Crystal & Symmetry & System & measured & Method & Remark & Result \\
\hline
ordered In$_{0.2}$Al$_{0.8}$N & Imm2 & - & In0.2Al0.8N (alloy, P63mc): band gap = 4.44 eV (film, in the basal plane, 300 K, spectroscopic ellipsometry) & HSE06 & - & calculated max. energy gap near E$_{F}$ 3.449 eV; calculated energy separation between the highest filled and lowest empty states 3.449 eV \\
Li$_{3}$VOF$_{5}$ & P1 & substitutional Cr impurity at the vanadium site (Cr$_{V}$), site fraction 1/4 & - & DD-RSH-CAM & doubtful & calculated max. energy gap near E$_{F}$ 7.901 eV \\
ordered Mo$_{0.5}$W$_{0.5}$O$_{3}$ & P4mm & substitutional vanadium impurity at the W site, site fraction 1/4 & - & HSE06 & doubtful: the moment doesn't fit the electron count, so bands are partly filled on this k-mesh & calculated max. energy gap near E$_{F}$ 0.740 eV; calculated energy separation between the highest filled and lowest empty states 0.000 eV; net spin magnetization integrated over the cell 0.500 Bohr magnetons; highest spin magnetic moment among all atomic sites 0.128 Bohr magnetons \\
PH$_{4}$Br & P4/nmm & neutral H vacancy defect (Vac$_{H}$), 48-atom simulation cell & - & rVV10 & - & calculated max. energy gap near E$_{F}$ 3.138 eV; calculated energy separation between the highest filled and lowest empty states 0.462 eV \\
Ga$_{2}$Al$_{2}$NP$_{3}$ & Pm & substitutional Si impurity at the Al site (Si$_{Al}$) (site 1 of 4), site fraction 1/8 & - & HSE06 & - & calculated max. energy gap near E$_{F}$ 1.353 eV; calculated energy separation between the highest filled and lowest empty states 0.000 eV \\
In$_{4}$Ga$_{4}$SSe$_{7}$ & Cm & - & - & HISS & - & calculated max. energy gap near E$_{F}$ 1.489 eV; calculated energy separation between the highest filled and lowest empty states 1.489 eV \\
CdZnSi$_{2}$As$_{4}$ & I$\bar{4}$ & substitutional Tl impurity at the Cd site (Tl$_{Cd}$), site fraction 1/5 & - & r2SCAN & - & calculated max. energy gap near E$_{F}$ 1.128 eV; calculated energy separation between the highest filled and lowest empty states 0.000 eV \\
In5Ga3Se8 & P3m1 & - & - & r²SCAN+D4 & - & calculated max. energy gap near E$_{F}$ 0.866 eV; calculated energy separation between the highest filled and lowest empty states 0.866 eV \\
ZnN$_{6}$ & P1 & - & - & HISS & - & calculated max. energy gap near E$_{F}$ 5.884 eV; calculated energy separation between the highest filled and lowest empty states 5.884 eV \\
Ag$_{3}$VSSe$_{3}$ & R3m & substitutional Cl impurity at the S site (Cl$_{S}$), site fraction 1/4 & - & M08-SO & doubtful & calculated max. energy gap near E$_{F}$ 3.990 eV; calculated energy separation between the highest filled and lowest empty states 3.990 eV \\
HfO$_{2}$ & Pca2$_{1}$ & substitutional Br impurity at the O site (Br$_{O}$) (3-fold site), site fraction 1/16 & undoped HfO2 (P21/c): band gap = 5.9 eV & HSE06 & - & calculated max. energy gap near E$_{F}$ 3.855 eV; calculated energy separation between the highest filled and lowest empty states 1.139 eV; net spin magnetization integrated over the cell 1 Bohr magnetons; highest spin magnetic moment among all atomic sites 0.197 Bohr magnetons \\
Cd$_{3}$Zn$_{4}$Te$_{7}$ & R3m & substitutional In impurity at the Cd site (In$_{Cd}$) (site 2 of 3), site fraction 1/9 & - & PBEsol & - & calculated max. energy gap near E$_{F}$ 0.581 eV; calculated energy separation between the highest filled and lowest empty states 0.000 eV \\
GaAl$_{5}$As$_{3}$Sb$_{3}$ & P3m1 & - & - & HSE06 & - & calculated max. energy gap near E$_{F}$ 0.739 eV; calculated energy separation between the highest filled and lowest empty states 0.739 eV \\
Be$_{3}$CdZn$_{2}$Te$_{6}$ & P3m1 & substitutional Br impurity at the Te site (Br$_{Te}$) (site 2 of 6), site fraction 1/24 & - & LDA & doubtful: the moment doesn't fit the electron count, so bands are partly filled on this k-mesh & calculated max. energy gap near E$_{F}$ 0.402 eV; calculated energy separation between the highest filled and lowest empty states 0.000 eV \\
B$_{2}$PAs & Cm & neutral As-on-P antisite defect (As$_{P}$), biaxially strained by +1.2% in the (10$\bar{1}$0) plane ({211} in cubic notation), cell of 36 atoms & - & vdW-DF3-opt2 & - & calculated max. energy gap near E$_{F}$ 0.951 eV; calculated energy separation between the highest filled and lowest empty states 0.951 eV \\
RbTlCdSe$_{2}$ & C2/m & - & - & HSE06 & - & calculated max. energy gap near E$_{F}$ 2.266 eV; calculated energy separation between the highest filled and lowest empty states 2.266 eV \\